First-principles data

Crystal & Symmetry & Case & Theory & Cell volume per atom [A^3/atom] & observed \\
\hline
6H-CSi & - & relaxed from P63mc polymorph 2 & PET-MAD-S 1.6 (machine-learned potential) & 10.4 & volume 10.36 Å³/atom (6-layer polytype, diffraction) \\
BN & Fmm2 & under biaxial strain of +3% in the (010) plane & rev-vdW-DF2 & 9.6 & unstrained BN (F-43m): volume 5.91 Å³/atom (diffraction) \\
ZrS2 & P21/c & - & PBE+D3(BJ) & 19.7 & - \\
Hf2N7Zr5 & R-3m & under biaxial strain of -0.75% in the (0001) plane & SevenNet-0 (machine-learned potential) & 12.0 & - \\
AgF2Li & P4/mmm & - & GGA-PBE & 13.8 & - \\
ordered Ge0.25Sn0.5Si0.25O2 & Cmm2 & - & GGA-PBEsol & 10.3 & - \\
Mg2TiGeO6 & R3 & +0.8% biaxial strain in the (0001) plane & rigid-ion Morse (force field) & 10.4 & - \\
CoCuO8Rh4 & F-43m & - & GGA-PBEsol & 10.8 & - \\
Al2GaN4Y & Pm & - & BLYP & 13.2 & - \\
O8Si2TaY & I-4m2 & - & SevenNet-l3i5 (machine-learned potential) & 11.3 & - \\
AgW & Cmmm & - & PET-OMat-S (machine-learned potential) & 16.8 & - \\
LaNaO2 & R-3m & - & PET-OMAD-S (machine-learned potential) & 19.8 & - \\
Au4Li12O11S & Amm2 & uniaxial [010] strain of +1.5% & PET-MAD-S 1.6 (machine-learned potential) & 11.3 & - \\
GaS & R-3m & under biaxial strain of +1.2% in the (0001) plane & SevenNet-0+D3(BJ) (machine-learned potential) & 22.1 & unstrained GaS (P63/mmc): volume 21.57 Å³/atom (diffraction) \\
BiF6Li & R-3 & - & optB88-vdW & 12.6 & volume 13.55 Å³/atom (diffraction) \\
Co4Fe & C2/m & - & GGA-PBEsol & 10.6 & - \\
AsF6Li & R-3 & - & CHGNet 0.3.0 (machine-learned potential) & 12.7 & - \\
ordered MnSe0.25Te0.75 & P4mm & under biaxial strain of +0.5% in the (001) plane & rev-vdW-DF2 & 25.0 & - \\
alpha-cristobalite O2Si & P41212 & - & PBE+D3(BJ) & 13.9 & volume 14.11 Å³/atom (10 K, diffraction) \\
CNNbW & P4/mmm & - & GGA-PBE & 10.6 & - \\
ordered LiTa0.5Nb0.5O3 & R-3 & uniaxial [0001] strain of +4.5% & GGA-PBE & 11.0 & - \\
CdY & Pm-3m & - & r²SCAN & 26.1 & volume 25.72 Å³/atom (diffraction) \\
Ag2AlCo2P & P3m1 & - & GGA-PBE & 14.7 & - \\
ordered Zr0.5Hf0.5O2 & P4/mmm & - & r²SCAN & 10.9 & - \\